Q: What does DFT (PBEsol) give for ordered Cd0.5Zn0.5O in P3m1, #156 ((0001) plane strained biaxially by +1.5%)?
A: The atomic volume is 14.1 Å³/atom.

Task: estimate the DFT (PBE) result for CaF2-type CoSi2 (uniaxial strain ∥ [110]: -1.5%).
Answer: DOS near E_F (about ±0.2 eV) 0.330 states/eV per atom and mean magnitude of the group velocity on the Fermi surface 7.588 10⁵ m/s

Q: What does DFT (PBE) give for AlIn2N2Sb in Pm, #6 (remark: doubtful: it includes the strain energy of another functional's geometry)?
A: The ΔH_f is -0.04 eV/atom.

Q: What does DFT (PBEsol) give for TiCoCuNi in P4mm (on the lattice of TiCoCuAl)?
A: The net magnetization is 0.36 μB/atom.

Task: estimate the MACE-MPA-0+D3(BJ) (machine-learned potential) result for Zr2PbSiO8 in I-4.
Answer: ΔH_f -2.76 eV/atom

Q: What does DFT (PBE) give for cubic TeZn ((001) plane strained biaxially by +1.2%) (remark: doubtful)?
A: The mean electronic dielectric constant ε_∞ is 9.212.
As measured, unstrained TeZn (F-43m) has an electronic permittivity of 7.28.

Task: estimate the DFT (PBEsol) result for PbMgSeTe in R3m.
Answer: reciprocal of the direction-averaged inverse hole effective mass 0.274 mₑ

Task: estimate the r2SCAN meta-GGA result for Lu4O12Ti3 in R-3, #148 ((0001) plane strained biaxially by -1%).
Answer: atomic volume 11.1 Å³/atom

Task: estimate the DFT (PBEsol) result for InGaO3 in R3c (+0.8% uniaxial strain along [11-20]) (remark: without LO-TO splitting).
Answer: highest phonon wavenumber at q = 0 (without LO–TO splitting) 629 cm⁻¹

Task: estimate the DFT (PBE) result for Al2Ga3N7Y2 in R3m, #160.
Answer: reciprocal of the direction-averaged inverse hole effective mass 0.710 mₑ

Q: What does DFT (PBEsol) give for Pb3HfTi2O9 in Cmmm (at 8 GPa)?
A: The reciprocal of the direction-averaged inverse hole effective mass is 0.420 mₑ.

Task: estimate the Buckingham (force field) result for O2Ti in P3221, #154 (uniaxial strain ∥ [1-100]: -0.8%).
Answer: energy difference ΔE with respect to the unstrained lattice 0.124 meV atom⁻¹ and σ_uniaxial (tensile > 0) -0.232 GPa

Task: estimate the LAK result for TiTaW2 in P-3m1 (+2% uniaxial strain along [11-20]).
Answer: atomic volume 17.1 Å³/atom

Q: What does DFT (PBEsol) give for BaCd4Si4Sr in Cm, #8?
A: The distance from silicon to the closest atom in its first coordination shell is 2.452 Å and the maximum first-shell bond length around silicon is 2.776 Å.

Q: What does DFT (PBEsol) give for GeN4Si2 in Pm, #6 (pressurized to 3 GPa)?
A: The maximum first-shell bond length around silicon is 1.765 Å and the relative change in volume ΔV/V_0 is -1.298 %.

Q: What does DFT (PBE) give for Nb2VRu5B2 in P4/mbm?
A: The largest local spin magnetic moment μ_spin is 0.000 Bohr magnetons.

Q: What does PET-OMAD-S (machine-learned potential) give for C3HfTa2 in Immm, #71?
A: The bulk modulus B_0 is 283 GPa.

Q: What does PET-OMat-S (machine-learned potential) give for AgCoInPd in F-43m, #216 (pressurized to 4 GPa)?
A: The atomic volume is 15.9 Å³/atom.

Q: What does PET-OMAD-S (machine-learned potential) give for CGe3 in P3m1, #156?
A: The single-crystal elastic constant C44 is 2.17 GPa.

Task: estimate the PET-MAD-S 1.6+D3(BJ) (machine-learned potential) result for Al2GaP3 in C222, #21 ((010) plane strained biaxially by -3%).
Answer: atomic volume 19.5 Å³/atom

Task: estimate the SevenNet-l3i5 (machine-learned potential) result for As2Ga7P4Sb in Cm, #8.
Answer: softest optical mode frequency at q = 0 (negative if unstable) 56.81 cm⁻¹

Q: What does HSE06 hybrid DFT give for Ba2O6ScTa in P4/mmm, #123?
A: The theoretical min. direct gap is 2.616 eV.
In experiments on Ba2O6ScTa (Fm-3m), the band gap is 4.66 eV (powder, diffuse reflectance).

Q: What does DFT (PBE) give for KMn2O3Rb in R-3m, #166 (pressurized to 3 GPa)?
A: The lattice parameter a is 5.944 Å, the unit-cell parameter c is 14.53 Å, the density is 3.165 g cm⁻³, the average nearest-neighbor distance ⟨d_NN⟩ is 2.163 Å and the average nearest-neighbor distance at the 3-coordinate Mn site is 1.840 Å.

Task: estimate the DFT (PBE) result for GeMg4O8Si in P3m1, #156 ((0001) plane strained biaxially by +1.5%).
Answer: lattice parameter a 6.128 Å, unit-cell parameter c 4.880 Å, density 3.410 g cm⁻³, average nearest-neighbor distance ⟨d_NN⟩ 1.830 Å, distance from magnesium to the closest atom in its first coordination shell 2.060 Å and maximum first-shell bond length around magnesium 2.324 Å